DFT results

With vdW-DF-cx, we obtain for MgCu2Ga [P4/mmm] a volume per atom of 14.3 Å³ per atom. Calculations on BaCaS2 [R-3m] (+1.6% (0001) biaxial strain) with DFT-HSE06 yield a volume per atom of 28.3 Å³ per atom. Calculations on La2GaSi2 [Immm] with DFT-r2SCAN yield a volume per atom of 23.7 Å³ per atom. With DFT-PBEsol, we obtain for K4Cu4SeS3 [Imm2] (+1.2% biaxial strain in the (010) plane) a volume per atom of 22.0 Å³ per atom. Calculations on Cs2F6NaZn [Fm-3m] with DFT-HSE06 yield a volume per atom of 17.0 Å³ per atom. With rVV10, we obtain for FePt3 [P4/mmm] a volume per atom of 15.4 Å³ per atom. As measured, FePt3 (Pm-3m) has a volume of 14.42 Å³/atom (diffraction). Calculations on K3Au2Br [P4/mmm] with DFT-PBEsol yield a volume per atom of 29.8 Å³ per atom. With HISS, we obtain for Na2NiZnO4 [P2/m] (+2.4% uniaxial strain along [100]) a volume per atom of 10.0 Å³ per atom. Calculations on HMgNSr [R3m] with r²SCAN-L yield a volume per atom of 15.1 Å³ per atom. Calculations on Mg2Sc6O [Fm-3m] with HSEsol yield a volume per atom of 20.4 Å³ per atom. Calculations on MoN2Zn [P63mc] (+2% (10-10) biaxial strain) with PET-MAD-S 1.6 (machine-learned potential) yield a volume per atom of 10.8 Å³ per atom. With DFT-r2SCAN, we obtain for Ca3MoO6 [R-3] a volume per atom of 13.8 Å³ per atom. Calculations on BaNi4Sr [Immm] with DFT-HSE06 yield a volume per atom of 20.7 Å³ per atom. With rVV10, we obtain for GaInTe3 [Cmc21] (+3% uniaxial deformation along [100]) a volume per atom of 33.7 Å³ per atom. With DFT-r2SCAN, we obtain for CdLi2S2SeSiTe [P1] a volume per atom of 23.6 Å³ per atom. With r²SCAN+rVV10+SOC, we obtain for 2H-Te2W a volume per atom of 25.7 Å³ per atom.